Calculated properties

* tetragonal PbCdTe₂ [P4/mmm]: BEEF-vdW energy of formation -0.07 eV/atom
* tetragonal Ca₄Zr₃O₁₀ [I4/mmm], under an applied pressure of 6 GPa: hybrid DFT (HSE06) volume 13.5 Å³/atom
* Mg2PtSn [Cmc21]: DFT (PBEsol) volume 19.8 Å³/atom
* rhombohedral ordered TlO₃Br₀.₅Cl₀.₅ [R3m]: hybrid DFT (HSE06) theoretical band gap 5.48 eV
* Ti3AuIn2 [P4/mmm]: DFT (PBEsol) volume 17.7 Å³/atom
* monoclinic ordered Sn₀.₅Ge₀.₅Se [Pm], ε_[010] = +1.5%, uniaxial: r²SCAN+rVV10 longest distance from Se to its first shell of neighbours 2.780 Å, mean transverse strain -0.626 %
* A15 Nb₃Pt [Pm3̄n]: r²SCAN+rVV10 energy of formation -0.46 eV/atom
* orthorhombic Lu₅BiSe₄ [Immm], constrained to the Sc₅BiSe₄ lattice: PET-OMat-S (machine-learned potential) bulk modulus 106 GPa
* cubic Y₂Mo₂O₇ [Fd3̄m], under an applied pressure of 10 GPa: hybrid DFT (HSE06) theoretical band gap 0.00 eV
* monoclinic ScBr₂I [C2/m]: HSE06+D3 theoretical smallest direct gap 3.861 eV, shear modulus (Hill average) 5.58 GPa, Young's modulus (Hill average) 14.35 GPa, Poisson's ratio (Hill average) 0.285
* orthorhombic PbCdSn₂TeSe₃ [Fmmm]: MACE-MPA-0 (machine-learned potential) volume 28.6 Å³/atom
* Mn₂AlB₂ MAB phase, ε_[001] = +2%, uniaxial: hybrid DFT (HSE06) net moment 0.20 μB/atom
* orthorhombic BaGd₂NiO₅ [Immm]: DFT (r2SCAN) (remark: doubtful: it includes the strain energy of another functional's geometry) energy of formation -3.01 eV/atom
* trigonal ordered Cd₀.₁₂₅Zn₀.₈₇₅S₀.₈₇₅Se₀.₁₂₅ [P3m1]: Stillinger-Weber (force field) bulk modulus 81 GPa
* cubic GaSe [Fm3̄m]: DFT-LDA volume 19.5 Å³/atom; vs measured: GaSe (P63/mmc): volume = 24.24 Å³/atom (diffraction)
* tetragonal TaAu₅ [P4/mmm], ε_[100] = -1.5%, uniaxial: DFT-LDA density of states within about 0.2 eV of the Fermi level 0.473 states/eV per atom, energy relative to the unstrained cell 1.791 meV/atom, uniaxial stress, positive in tension -2.365 GPa